{"formula": "CsCu3SSe", "sg": "P3m1", "xc": "DFT (PBEsol)", "εs": 8}
{"formula": "KLuO2", "sg": "P63/mmc", "case": "using the KYO2 cell parameters", "xc": "DFT (PBEsol)", "εs": 16}
{"formula": "RbZnLuBr6", "sg": "P312", "xc": "DFT (r2SCAN)", "εs": 8}
{"formula": "antifluorite Li2Te", "xc": "DFT (r2SCAN)", "εs": 8}
{"formula": "CO2", "sg": "C2", "case": "under biaxial strain of -3% in the (001) plane, other dimensions fixed", "expt.": "unstrained CO2 (Pa-3): static permittivity 2.12 (polycrystal, 96% dense, time-domain reflectometry)", "xc": "DFT (r2SCAN)", "εs": 5}
{"formula": "CaAl2Te4", "sg": "P4/nbm", "case": "-1% biaxial strain in the (001) plane", "xc": "DFT (PBEsol)", "remark": "doubtful", "εs": 14}
{"formula": "Mg2ZnCdSe4", "sg": "Cm", "case": "+1% biaxial strain in the (010) plane", "xc": "DFT (PBEsol)", "εs": 9}
{"formula": "LiNbO3-type MgTiO3", "sg": "R3c", "case": "-1% uniaxial strain along [11-20]", "expt.": "unstrained MgTiO3 (R-3): static permittivity 17", "xc": "DFT (PBEsol)", "εs": 23}